Task: estimate the HSE06 hybrid DFT result for Ir4AgCu (Amm2).
Answer: atomic volume 14.2 A^3/atom

Task: estimate the SevenNet-0 (machine-learned potential) result for CuAlSe2 (R3m).
Answer: atomic volume 22.4 A^3/atom
In experiments on CuAlSe2 (I-42d), the volume is 21.54 Å³/atom (diffraction).

Q: What does r2SCAN meta-GGA give for Cu3Au-type Mn3Ge?
A: The elastic-constant Debye temperature T_D is 456.2 K.

Q: What does PET-OMat-S (machine-learned potential) give for Ni2CuSn (F-43m)?
A: The formation energy per atom is -0.06 eV/atom.

Q: What does DFT-LDA give for Pb3ZnSTe3 (R3m)?
A: The m_h* (harmonic average over directions) is 0.368 m_0, the elastic constant C11 is 46.96 GPa, the elastic constant C12 is 22.94 GPa, the elastic constant C13 is 22.57 GPa and the elastic constant C33 is 71.45 GPa.

Q: What does HSE06 hybrid DFT give for In2Ga2NSb3 (P4mm)?
A: The calculated bandgap is 0.00 eV.

Q: What does r2SCAN meta-GGA give for Zn4SSe2Te (P-4m2)?
A: The conduction-band effective mass is 0.13 m_0.

Q: What does DFT-LDA give for In4GaScN6 (P3) (remark: doubtful: it includes the strain energy of another functional's geometry)?
A: The formation energy per atom is -0.53 eV/atom.

Task: estimate the r2SCAN meta-GGA result for NaBSe2 (I-42d) (remark: doubtful).
Answer: conduction-band effective mass 0.62 m_0

Q: What does MS1 give for Pb2Hg2SeTe3 (P-4m2)?
A: The calculated min. direct gap is 0.745 eV.

Q: What does GGA-PBEsol give for GaAl3P3Sb (R3m)?
A: The m_h* (harmonic average over directions) is 0.254 m_0, the shear modulus (VRH average) is 41.21 GPa, the Young's modulus (Voigt–Reuss–Hill average) is 104.6 GPa, the elastic constant C11 is 137.2 GPa and the elastic constant C12 is 47.60 GPa.

Q: What does evGW@r²SCAN give for Cd3STe2 (Imm2)?
A: The calculated bandgap is 1.71 eV.

Task: estimate the PET-OMat-S (machine-learned potential) result for Zr2Ni2Cu (C2/c).
Answer: formation energy per atom -0.35 eV/atom

Q: What does MACE-MPA-0 (machine-learned potential) give for WPd6Ga (P4/mmm) (-1% (100) biaxial strain)?
A: The ΔE vs. the undeformed cell is 2.428 meV atom⁻¹ and the direction-averaged in-plane stress σ_ip (positive for tension) is -2.621 GPa.

Task: estimate the r²SCAN+rVV10 result for CuO (Cmce) (relaxed from Cmc2_1).
Answer: atomic volume 9.9 A^3/atom
Experiment gives CuO (C2/c) a volume of 10.13 Å³/atom (diffraction).

Q: What does r2SCAN meta-GGA give for C15 NbCo2 (Fd-3m) (+1.5% uniaxial strain along [001])?
A: The mass density is 9.382 g/cc, the average nearest-neighbour interatomic distance is 2.484 angstrom, the shortest bond length from Co to its first coordination sphere is 2.347 angstrom, the maximum distance from Co to its first-shell neighbors is 2.371 angstrom and the average transverse strain is -0.464 %.

Q: What does GGA-PBEsol give for TaMoIr2Co4 (Cmmm) (uniaxial [001] strain of +0.75%)?
A: The net magnetic moment μ is 0.09 μ_B/atom.

Task: estimate the GGA-PBEsol result for In7P5Sb2 (R3m).
Answer: atomic volume 27.9 A^3/atom

Task: estimate the r2SCAN meta-GGA result for Pb2ZrSnO6 (P4/mmm).
Answer: mass density 8.537 g/cc, average nearest-neighbour interatomic distance 2.216 angstrom, length of lattice vector a 4.134 angstrom, unit-cell parameter c 8.197 angstrom and average nearest-neighbor distance at the 6-coordinate Zr site 2.072 angstrom

Task: estimate the GGA-PBEsol result for Pd8CuAuIn6 (I4/mmm) (-0.5% uniaxial strain along [100]).
Answer: atomic volume 16.4 A^3/atom

Task: estimate the HSE06 hybrid DFT result for IrHgTe4 (P2/m).
Answer: DOS near E_F (about ±0.2 eV) 0.336 states/eV per atom

Task: estimate the DFT-LDA result for hexagonal diamond Si (P63/mmc) (under +2.25% shear between [0001] and [1-100]) (remark: doubtful: the gap is so narrow that the bands may be inverted).
Answer: m_h* (harmonic average over directions) 0.267 m_0
In the lab, unstrained Si (Fd-3m) shows a hole mass of 0.54 m_e.

Task: estimate the HSE06+D3(BJ) result for Pt5SSe4Te5 (P3m1).
Answer: DOS near E_F (about ±0.4 eV) 0.308 states/eV per atom

Task: estimate the rev-vdW-DF2 result for ZrMo3Se8 (R-3m).
Answer: DOS near E_F (about ±0.4 eV) 0.563 states/eV per atom

Q: What does r²SCAN+D3(BJ) give for Ga4Al2P3As3 (Pm) (uniaxial [100] strain of +1.2%)?
A: The conduction-band effective mass is 0.21 m_0.

Task: estimate the r2SCAN meta-GGA result for Sn4GeTe5 (I4/mmm) (uniaxial [001] strain of +3%).
Answer: length of lattice vector a 4.456 angstrom, unit-cell parameter c 32.42 angstrom, mass density 6.115 g/cc, average nearest-neighbour interatomic distance 3.122 angstrom, shortest bond length from Te to its first coordination sphere 3.074 angstrom and maximum distance from Te to its first-shell neighbors 3.461 angstrom

Task: estimate the optPBE-vdW result for MnCoSb3 (Cmmm).
Answer: net magnetic moment μ 0.65 μ_B/atom

Q: What does HSE06 hybrid DFT give for Zr3Ti3Sn2 (P-6m2)?
A: The DOS near E_F (about ±0.2 eV) is 0.641 states/eV per atom.

Task: estimate the MACE-MPA-0 (machine-learned potential) result for CrAl3 (I4/mmm) (remark: not the ground state).
Answer: atomic volume 14.5 A^3/atom

Q: What does HLE16 give for In2Se5 (Cc) (uniaxial [100] strain of -1%)?
A: The m_h* (harmonic average over directions) is 1.988 m_0.

Task: estimate the GGA-PBEsol result for Pd2NiIn (P4/mmm) (remark: without LO-TO splitting).
Answer: highest optical phonon frequency at Γ 218 cm-1

Task: estimate the vdW-DF-cx result for Sc3RhIr2Ge3 (Amm2).
Answer: DOS near E_F (about ±0.2 eV) 0.336 states/eV per atom